DFT results

Crystal	Space group	System	Theory	Remark	Result	measured
In3AlP2Sb2	R3m, rhombohedral	+0.5% uniaxial strain along [11-20]	GGA-PBEsol	-	volume 28.5 Å³/atom	-
FeReS4	P2/m, monoclinic	-	PET-OMat-S (machine-learned potential)	-	volume 15.0 Å³/atom	-
Al5P2As3	R3m, rhombohedral	-	rev-vdW-DF2	without LO-TO splitting	top optical phonon 441 cm-1	-
In2O3	P-3m1	-	HSEsol	-	calculated band gap 2.09 eV	In2O3 (Ia-3): band gap = 2.7 eV
Hf4TiGeSi2O16	P-4m2, tetragonal	-	DFT-LDA	-	hole mass (harmonic mean over directions) 3.443 m_e	-
A-type Y2O3	P-3m1	-	rSCAN	-	calculated band gap 4.69 eV	Y2O3 (Ia-3): band gap = 5.6 eV (approximate value)
B2 RuGa	Pm-3m	-	DFT-LDA	-	volume 13.1 Å³/atom	volume = 13.64 Å³/atom (diffraction)
TaNbCN	P3m1, trigonal	+2.4% biaxial strain in the (0001) plane	GGA-PBE	-	density of states within about 0.2 eV of the Fermi level 0.449 states/eV per atom; mean Fermi velocity 4.606 10⁵ m/s	-
Zr3Mo3Si2	R32, rhombohedral	-1% biaxial strain in the (0001) plane	GGA-PBE	-	density of states within about 0.2 eV of the Fermi level 1.087 states/eV per atom	-
AgAuSn	I4/mmm	+3% uniaxial strain along [110]	MACE-MPA-0 (machine-learned potential)	-	energy relative to the unstrained cell 3.282 meV/atom; uniaxial stress, positive in tension 1.574 GPa	-
RhSi	P21/c	-3.6% uniaxial strain along [001]	GGA-PBE	-	volume 13.3 Å³/atom	unstrained RhSi (P21/c): volume = 13.04 Å³/atom (diffraction)
Ni2GeSi	P21, monoclinic	-	GGA-PBE	-	density 7.275 g/cm³; mean distance to the nearest neighbour 2.376 Å; lattice constant a 4.652 Å; lattice constant b 4.554 Å; lattice constant c 4.703 Å; β of the conventional cell 91.97 °	-
WS3	P-421m	at 1 GPa	MACE-MPA-0+D3(BJ) (machine-learned potential)	-	volume 24.7 Å³/atom	-
RbKAu2	Fm-3m, cubic	at 2 GPa	GGA-PBEsol	-	lattice constant a 7.685 Å; density 7.589 g/cm³; mean distance to the nearest neighbour 3.328 Å	-
MgZnNBr	R3m, rhombohedral	at 0.5 GPa	r2SCAN+D3(BJ)	-	mean electron mass 0.19 m_e	-
NbWMo2S8	Pmm2, orthorhombic	-3% uniaxial strain along [100]	PBE+D3(BJ)	-	energy relative to the unstrained cell 11.64 meV/atom; uniaxial stress, positive in tension -7.086 GPa	-